Formula & Space group & System & Functional & Remark & net magnetization [μ_B/atom] & experiment \\
\hline
Fe8Co4SnGe3 & P-43m & - & r²SCAN & - & 1.5 & - \\
chromium trihydride & No. 221 & - & optB86b-vdW+U & - & 0.7 & - \\
CoNiCu & No. 156 & pressurized to 8 GPa & PBEsol & - & 0.7 & - \\
ScTi4Al5 & No. 123 & at the lattice parameters of ScTi4In5 & r²SCAN & - & 0.3 & - \\
YCo5 & No. 191 & under uniaxial strain of +2% in the [11-20] direction, other dimensions fixed & AM05 & - & 1.1 & unstrained YCo5 (CaCu5 type hexagonal, P6/mmm): saturation moment per atom = 1.402 μB (single crystal, 4 K, SQUID magnetometry) \\
MnFeCo6 & No. 65 & - & PBEsol & doubtful & 0.9 & - \\
KTlMnSnI6 & No. 146 & at the lattice parameters of TlAgMnSnI6 & RS-DDH & - & 0.5 & - \\
Mn2FePtNi8 & No. 8 & (100)-plane biaxial strain: -1.6% & HISS & - & 1.4 & - \\
UO2Br & No. 63 & uniaxial strain ε = +2.4% along [100] & rVV10 & - & 0.2 & - \\
Co3GeTe4 & No. 121 & - & HSE06 & - & 1.1 & - \\
Co3Pt2Ni3 & No. 166 & - & SCAN+rVV10 & - & 1.1 & - \\
GeTiSe3 & No. 148 & pressurized to 4.5 GPa & sX-LDA & doubtful: a missing or small moment may come from starting with too little spin, or none & 0.0 & - \\
Co3Zn2 & No. 123 & - & PBEsol & doubtful & 0.7 & - \\
Fe2Ni & No. 164 & - & r²SCAN & - & 2.2 & - \\
Ba3FeSn2O9 & P-3m1 & at 2.5 GPa & PBEsol & - & 0.3 & - \\
CoPd4Ni2Fe & No. 99 & - & PBEsol & - & 1.0 & - \\
Ag2FeV3O10 & No. 6 & - & PBE+U & - & 0.3 & - \\
ScVB2O6 & No. 148 & - & PBEsol & - & 0.2 & - \\
Rb3RhO4 & No. 139 & - & PBEsol+SOC & - & 0.2 & - \\
MnPt3Ni12 & No. 123 & at the lattice parameters of MnCo3Ni12 & HISS & - & 0.9 & - \\
cesium manganese bromide & No. 194 & (0001) in-plane biaxial strain of +2%, no out-of-plane cell relaxation & r²SCAN & not the ground state & 1.0 & - \\
GdCoAl5 & No. 123 & - & PBEsol & - & 1.0 & - \\
RbIrSbO6 & No. 149 & sheared by +5.4% between the [11-20] and [0001] axes & PBEsol & - & 0.2 & - \\
hexagonal Gd2O3 & P-3m1 & - & PBEsol+SOC & - & 2.8 & - \\